Computed values

Q: What does HISS give for LuTiNO$_2$ (I2$_1$2$_1$2$_1$, no. 24) (remark: without LO-TO splitting)?
A: The top zone-centre optical mode is 936 1/cm.

Task: estimate the Stillinger-Weber (force field) result for CdHgZn$_2$Se$_4$ (P$\bar{4}$2m, no. 111) (using the CdHgZn$_2$S$_4$ cell parameters).
Answer: lowest q = 0 optical phonon frequency ν$_{opt}$ (minus sign if imaginary) 72.33 1/cm

Q: What does LDA (VWN) give for B$_2$NP (P$\bar{4}$m2, no. 115)?
A: The conduction-band effective mass is 0.28 m₀.

Q: What does DFT (PBEsol) give for LiCd2GaS4 (I-42m) (+3% biaxial strain in the (001) plane)?
A: The calculated band-gap energy is 1.9 eV.

Task: estimate the vdW-DF2 result for Ca$_3$BiBrCl$_2$ (P4/mmm, no. 123).
Answer: ΔE$_f$ -2.1 eV/atom

Task: estimate the hybrid DFT (HSE06) result for alpha-AgGaO$_2$ (R$\bar{3}$m, no. 166) (at 2.5 GPa).
Answer: atomic volume 12 Å^3/atom
In experiments on AgGaO2 (Pna21) at ambient pressure, the volume is 13.59 Å³/atom (293 K, diffraction).

Q: What does PBEsol+DMFT give for HfZr$_2$TiN$_4$ (Cmmm, no. 65)?
A: The largest long-lived d-shell local moment in the paramagnetic state is 0.182 μB, the maximum instantaneous local moment of a d shell is 1.460 μB and the quasiparticle mass enhancement is 1.130.

Q: What does MACE-MPA-0 (machine-learned potential) give for Sc$_2$SbSe (P4/mmm, no. 123) (remark: without LO-TO splitting)?
A: The top zone-centre optical mode is 235 1/cm.